HSE03 predicts that the (001) surface of Mg3Pd3Ga2 [Cmcm] (19.6 Å film) has a work function of 4.33 eV. HSE gives a neutral Al-on-In antisite (site 2 of 3) in In2AlP3 [C222] (48-atom cell) a theoretical widest gap near the Fermi level of 2.235 eV and a theoretical gap between filled and empty levels of 2.235 eV. In experiments on CuCNS (P63mc), a = 3.85, c = 10.938 Å. r²SCAN gives CuCNS [P63mc] a lattice constant a of 3.788 Å and a lattice constant c of 10.91 Å. r²SCAN gives an intermetallic Ir4Al(1 0 1) slab [I4/m] (9.7 Å thick layer) a theoretical band gap of 0.00 eV.